Within DFT-PBE, ErCo6Sn2Ge4 [P6/mmm] is found to have a length of lattice vector a of 5.171 Å and a lattice parameter c of 8.145 Å.
VTaC2 [R-3m] (uniaxially strained by +2.25% along [0001]) was studied in DFT-PBE, where its length of lattice vector a equals 3.063 Å, its lattice parameter c equals 15.22 Å, its density equals 10.31 g/cm^3, its average distance from each atom to its closest neighbor equals 2.159 Å, its shortest V–neighbor distance in the first coordination shell equals 2.141 Å and its maximum first-shell bond length around vanadium equals 2.141 Å.
Within DFT-PBE, W2MoGeSi5 [Cm] (-1.5% uniaxial strain along [001]) is found to have a length of lattice vector a of 8.574 Å, a unit-cell parameter b of 3.257 Å, a lattice parameter c of 9.597 Å, a density of 9.040 g/cm^3, an average distance from each atom to its closest neighbor of 2.613 Å and a shortest Ge–neighbor distance in the first coordination shell of 2.631 Å.
A sheet of Ge2PtS3Se3 was studied in DFT-PBE, where its length of lattice vector a equals 3.587 Å, its unit-cell parameter b equals 18.37 Å, its average distance from each atom to its closest neighbor equals 2.447 Å, its thickness between the outermost atoms equals 3.079 Å, its shortest Ge–neighbor distance in the first coordination shell equals 2.409 Å and its maximum first-shell bond length around germanium equals 2.579 Å.
Within DFT-PBEsol, InAlN2 [Pmn21] is found to have a length of lattice vector a of 3.298 Å, a unit-cell parameter b of 5.838 Å, a lattice parameter c of 5.295 Å, a density of 5.532 g/cm^3 and an average distance from each atom to its closest neighbor of 1.951 Å.
Within DFT-PBEsol, siderite (FeCO3) (+2% biaxial strain parallel to (11-20)) is found to have a length of lattice vector a of 4.725 Å, a lattice parameter c of 15.19 Å, a density of 4.007 g/cm^3, an average distance from each atom to its closest neighbor of 1.453 Å, a shortest C–neighbor distance in the first coordination shell of 1.291 Å and a maximum first-shell bond length around carbon of 1.294 Å. In the lab, unstrained FeCO3 (siderite, R-3c) shows a = 4.72, c = 15.46 Å (about 95% FeCO3) and a density of 3.96 g/cm³ (pure FeCO3).
Within DFT-PBE, LuCr4Al8 [I4/mmm] is found to have a length of lattice vector a of 8.881 Å and a lattice parameter c of 5.051 Å.
Within DFT-PBEsol, cubic Y2O3 [Ia-3] is found to have a length of lattice vector a of 10.54 Å, a density of 5.121 g/cm^3, an average distance from each atom to its closest neighbor of 2.240 Å, a shortest Y–neighbor distance in the first coordination shell of 2.237 Å and a maximum first-shell bond length around yttrium of 2.318 Å. When it is measured, a = 10.62 Å (D5_3 (bixbyite type), diffraction) and the density is 5.03 g/cm³ (cubic, X-ray density).
ZnSnGe2O4 [I4mm] was studied in rev-vdW-DF2, where its length of lattice vector a equals 3.701 Å, its lattice parameter c equals 17.41 Å, its density equals 5.478 g/cm^3 and its average distance from each atom to its closest neighbor equals 2.071 Å.
Within DFT-PBEsol, Pt5InP [P4/mmm] (-0.75% biaxial strain parallel to (001)) is found to have a length of lattice vector a of 3.921 Å, a lattice parameter c of 7.027 Å, a density of 17.23 g/cm^3, an average distance from each atom to its closest neighbor of 2.523 Å, a shortest In–neighbor distance in the first coordination shell of 2.772 Å and a maximum first-shell bond length around indium of 2.865 Å. Measurements on unstrained Pt5InP (tetragonal 1-5-1 layered structure, P4/mmm) find a = 3.947, c = 6.974 Å (300 K, synchrotron powder XRD).
Within PBE+D3(BJ), MoReS4 [P-6m2] (pressure: 2 GPa) is found to have a length of lattice vector a of 3.114 Å, a lattice parameter c of 11.72 Å, a density of 6.926 g/cm^3, an average distance from each atom to its closest neighbor of 2.392 Å, a shortest Mo–neighbor distance in the first coordination shell of 2.392 Å and a maximum first-shell bond length around molybdenum of 2.392 Å.
Within DFT-PBE, wurtzite InSb [P63mc] is found to have a length of lattice vector a of 4.674 Å, a lattice parameter c of 7.692 Å, a density of 5.398 g/cm^3 and an average distance from each atom to its closest neighbor of 2.867 Å. As measured, InSb (P63mc) has a = 4.571, c = 7.522 Å (nanostructure, X-ray diffraction). As measured, InSb (cubic, F-43m) has a density of 5.78 g/cm³.